PBE+D3(BJ) predicts that Sb8Te9 (R-3m, No. 166) has a lattice constant a of 4.286 Å, a unit-cell edge length c of 100.4 Å, a mass density of 6.623 g/cc, an avg. NN distance rNN of 3.021 Å, a minimum first-shell distance around Te of 3.003 Å and a distance from tellurium to the furthest atom in its first coordination sphere of 3.160 Å. In the lab, it shows a = 4.274, c = 102.69 Å (293 K, diffraction).
PBE+U predicts that Li2V3NbO8 (Cc, No. 9) has a lattice constant a of 6.016 Å, a lattice parameter b of 10.41 Å, a unit-cell edge length c of 9.755 Å and an angle β between the conventional lattice vectors a and c of 90.30 degrees.